Within r²SCAN, Ti2TaCu6 in #191 (at 4.5 GPa) is found to have an atomic volume of 12.9 Å³ per atom.

Al2Ti2O7 in #15 was studied in HSE06, where its calculated minimum vertical band gap equals 5.448 eV.

Within HSE06, FeMnNi3 in #44 is found to have a magnetic moment of 1.80 Bohr magnetons per atom.

Within HSE06, tristrontium dinitride in #12 is found to have a calculated minimum vertical band gap of 1.714 eV.

CClN in #107 was studied in r2SCAN+D4, where its calculated VBM–CBM gap equals 6.01 eV.

CsCl-type IrAl was studied in vdW-DF-cx, where its atomic volume equals 13.6 Å³ per atom.

columbium in #66 was studied in r²SCAN, where its average DOS within approximately ±0.2 eV of the Fermi level equals 0.977 states/eV per atom.

NaBaAgTiS4 in #82 was studied in PBEsol, where its hole effective mass mh* harmonically averaged over directions equals 0.667 m0, its elastic stiffness c11 equals 73.03 GPa, its elastic stiffness c12 equals 43.92 GPa, its elastic stiffness c13 equals 28.56 GPa and its elastic stiffness c33 equals 56.50 GPa.

Within PBEsol+DMFT, Mg3MoN3 in #63 is found to have a maximum PM-phase persistent d-shell moment of 0.105 μ_B, a largest instantaneous d-shell magnetic moment of 1.686 μ_B and a quasiparticle mass renormalization of 1.105.

Within DD-r2SCANH, BaPb2Te3 in #164 (+0.5% biaxial strain in the (0001) plane) is found to have a calculated VBM–CBM gap of 1.83 eV.

Within LDA, 2H delafossite copper(I) chromite (-0.75% biaxial strain in the (0001) plane) is found to have a calculated VBM–CBM gap of 0.83 eV. In the lab, unstrained CuCrO2 (R-3m) shows a band gap of 3.2 eV.

ordered In0.75Ga0.25Sb in #123 was studied in r²SCAN, where its atomic volume equals 27.2 Å³ per atom.

rhombohedral Lu6MoO12 was studied in r²SCAN (remark: doubtful), where its hole effective mass mh* harmonically averaged over directions equals 2.143 m0.

Cu2NiSn in #160 (at 2.5 GPa) was studied in LDA, where its average DOS within approximately ±0.2 eV of the Fermi level equals 0.415 states/eV per atom.

Pt2Ni2CoRu3 in I4mm was studied in MS0 (remark: doubtful: it includes the strain energy of another functional's geometry), where its formation energy equals 0.06 eV/atom.

Within TPSS, Hf3W in #71 (on the lattice of Ta3W) is found to have an average DOS within approximately ±0.2 eV of the Fermi level of 1.068 states/eV per atom and an average Fermi velocity of 4.102 10⁵ m/s.

Within LDA, GeSn2 in P-3m1 is found to have a calculated VBM–CBM gap of 0.00 eV.

C6H14N8NiO2 in P21/c (at 2 GPa) was studied in r2SCAN+rVV10, where its atomic volume equals 7.8 Å³ per atom. When C6H14N8NiO2 (P21/c) at ambient pressure is measured, the volume is 8.97 Å³/atom (100 K, diffraction).

NbV4Rh in #216 was studied in HSE06 (remark: doubtful: it includes the strain energy of another functional's geometry), where its formation energy equals -0.07 eV/atom.

TiAg6Al5 in #65 (+1.5% biaxial strain in the (001) plane) was studied in SOGGA, where its average DOS within approximately ±0.4 eV of the Fermi level equals 0.457 states/eV per atom.

YNiCu in #51 was studied in HSE06, where its bulk modulus equals 86 GPa.

Within mBEEF, Co6NiTa2Si2 in P3m1 is found to have an average DOS within approximately ±0.4 eV of the Fermi level of 0.796 states/eV per atom.

Zr2MnIr2RuAl2 in #115 was studied in HSE03, where its magnetic moment equals 0.61 Bohr magnetons per atom.

Within PBEsol, BaCuBiS3 in #11 is found to have an average electron effective mass of 0.41 m0.

Sr6TaO8 in #225 (-2% biaxial strain in the (001) plane) was studied in HSE06, where its calculated VBM–CBM gap equals 0.00 eV.

Ge2BiSbSe6 in #8 was studied in rev-vdW-DF2, where its calculated VBM–CBM gap equals 0.00 eV.

Within EAM (force field), Co6Ag2FeNi in #38 (remark: without LO-TO splitting) is found to have a highest phonon wavenumber at q = 0 (without LO–TO splitting) of 292 cm^-1.

SnGeSi4 in Cm was studied in PBEsol, where its atomic volume equals 22.6 Å³ per atom.

potassium metaniobate in #38 (+3% shear strain between [001] and [100]) was studied in WC (remark: doubtful), where its hole effective mass mh* harmonically averaged over directions equals 1.606 m0.

Fr2TiH6 in #164 was studied in r²SCAN, where its hole effective mass mh* harmonically averaged over directions equals 1.058 m0, its Voigt–Reuss–Hill shear modulus equals 7.76 GPa, its polycrystalline Young's modulus (Hill) equals 19.43 GPa, its elastic stiffness c11 equals 31.19 GPa and its elastic stiffness c12 equals 10.83 GPa.

Within mBEEF, Sr2AuSn in #38 is found to have an atomic volume of 33.1 Å³ per atom.

double perovskite Ba2NiMoO6 in #225 was studied in PBEsol, where its magnetic moment equals 0.20 Bohr magnetons per atom.